Task: estimate the HSE06@PBE result for NaTlSb2Se4 [C2/m, no. 12] (+2% uniaxial strain parallel to [001]).
Answer: theoretical lowest direct bandgap 0.973 eV

Q: What does GGA-PBE give for 4H-SiC [P63mc] (+0.75% biaxial strain in the (0001) plane)?
A: The theoretical lowest direct bandgap is 3.358 eV.
Experimentally, unstrained SiC (cubic, F-43m) has a smallest direct gap of 6.0 eV (300 K).

Q: What does GW (G₀W₀@PBE) give for VCoSi [F-43m] (+1% uniaxial strain along [001])?
A: The theoretical lowest direct bandgap is 1.719 eV.

Task: estimate the HSE06@PBE result for SnF2 [P41212, no. 92] (initial structure: P212121).
Answer: theoretical lowest direct bandgap 4.891 eV

Task: estimate the GW (G₀W₀@PBE) result for cubic AlP (under uniaxial strain of -4.5% in the [110] direction, other dimensions fixed).
Answer: theoretical lowest direct bandgap 4.077 eV
When unstrained AlP (F-43m) is measured, the smallest direct gap is 3.62 eV (experimental value from Madelung's handbook).

Task: estimate the GGA-PBEsol result for chalcopyrite LiInSe2 [I-42d].
Answer: theoretical lowest direct bandgap 1.595 eV
Measurements on LiInSe2 (Pna21) find a band gap of 2.86 eV.

Task: estimate the GGA-PBE result for PbSnSTe [R3m].
Answer: theoretical lowest direct bandgap 0.268 eV

Q: What does HSE06@PBE give for MgAg2GeTe4 [I-4, no. 82] (remark: doubtful: the step to a band edge, which was taken from another method's bands, may not hold here)?
A: The theoretical lowest direct bandgap is 0.977 eV.

Q: What does GW (G₀W₀@LDA) give for PbS [Fm-3m, no. 225] (lattice parameters set to PbSe values)?
A: The theoretical lowest direct bandgap is 1.303 eV.
In the lab, unstrained PbS (rocksalt, Fm-3m) shows a smallest direct gap of 0.41 eV (300 K, direct).

Task: estimate the GW (G₀W₀@PBE) result for B4 MgO.
Answer: theoretical lowest direct bandgap 5.768 eV
Measurements on MgO (Fm-3m) find a band gap of 7.8 eV (direct).

Task: estimate the r²SCAN result for SrTiO3 [R3m, no. 160] (lattice parameters set to BaTiO3 values).
Answer: theoretical lowest direct bandgap 3.526 eV
In the lab, unstrained SrTiO3 (cubic perovskite, Pm-3m) shows a smallest direct gap of 3.75 eV.

Q: What does GW (G₀W₀@PBE) give for CdSnS2 [R3m]?
A: The theoretical lowest direct bandgap is 1.257 eV.

Q: What does GGA-PBEsol give for cubic perovskite CsMgF3 ((001) plane strained biaxially by +2.4%)?
A: The theoretical lowest direct bandgap is 6.645 eV.

Task: estimate the optB86b-vdW+U result for HgSnS2 [R3m, no. 160].
Answer: theoretical lowest direct bandgap 0.601 eV

Q: What does HSE06@PBE give for AlBNAs [P-6m2, no. 187]?
A: The theoretical lowest direct bandgap is 1.305 eV.

Task: estimate the GGA-PBEsol result for LaOCl [P4/nmm, no. 129].
Answer: theoretical lowest direct bandgap 3.960 eV

Task: estimate the HSEsol result for TiSn2SiO8 [P3m1, no. 156] (3 GPa).
Answer: theoretical lowest direct bandgap 5.077 eV

Task: estimate the r²SCANh result for rhombohedral BaTiO3 [R3m, no. 160].
Answer: theoretical lowest direct bandgap 4.189 eV
Measurements on BaTiO3 (tetragonal, P4mm) find a smallest direct gap of 3.05 eV (single crystal, 298 K, from k^2 extrapolation, optical absorption edge).

Q: What does GGA-PBEsol give for Ta2O5 [Cmmm, no. 65] ((001) plane strained biaxially by +1.6%, remaining dimensions unchanged)?
A: The theoretical lowest direct bandgap is 2.720 eV.
Experimentally, unstrained Ta2O5 (Amm2) has a band gap of 4.0 eV (powder, diffuse reflectance).

Task: estimate the GGA-PBE result for a two-dimensional crystal of Mg2SnBr6 (-1.6% equibiaxial in-plane strain).
Answer: theoretical lowest direct bandgap 3.231 eV

Task: estimate the HSE result for LaCuOSe [P4/nmm, no. 129].
Answer: theoretical lowest direct bandgap 2.729 eV
Experiment gives LaCuOSe (P4/nmm) a band gap of 2.8 eV (powder, diffuse reflectance absorption edge).

Task: estimate the PBEsol0 result for GeSi2N4 [P21/m] (-3.6% biaxial strain in the (001) plane).
Answer: theoretical lowest direct bandgap 5.970 eV

Q: What does GGA-PBEsol give for Pb2SbNbO6 [Pmm2, no. 25]?
A: The theoretical lowest direct bandgap is 1.070 eV.

Task: estimate the r²SCAN result for In4BP5 [Cm, no. 8] ((001) plane strained biaxially by +2%).
Answer: theoretical lowest direct bandgap 0.867 eV

Task: estimate the GW (G₀W₀@PBE) result for GeSiN2O [P21, no. 4] ((100) plane strained biaxially by +0.75%).
Answer: theoretical lowest direct bandgap 5.615 eV

Q: What does r²SCAN give for BaCdBiF [P4/nmm, no. 129] (+2% uniaxial strain parallel to [001])?
A: The theoretical lowest direct bandgap is 0.566 eV.

Task: estimate the PBE0@PBE result for Ge4S2SeTe [Pm, no. 6].
Answer: theoretical lowest direct bandgap 1.634 eV

Task: estimate the HSE06@PBE result for Ga6Al2TeSe7 [P3m1, no. 156] ((10-10) plane strained biaxially by -0.5%).
Answer: theoretical lowest direct bandgap 1.299 eV

Task: estimate the GW (G₀W₀@PBEsol) result for cubic perovskite PbSnO3.
Answer: theoretical lowest direct bandgap 3.221 eV
When PbSnO3 (Fd-3m) is measured, the band gap is 2.8 eV (powder, UV-vis diffuse reflectance).

Q: What does GGA-PBE give for CdZnIn4O8 [F-43m, no. 216] ((110) plane strained biaxially by +2%)?
A: The theoretical lowest direct bandgap is 1.062 eV.

Q: What does PBEsol0 give for Pb3WO5BrCl [Cmcm, no. 63]?
A: The theoretical lowest direct bandgap is 4.397 eV.

Task: estimate the GW (G₀W₀@PBE) result for Sn3GeO4 [Cm] (at 8 GPa).
Answer: theoretical lowest direct bandgap 1.785 eV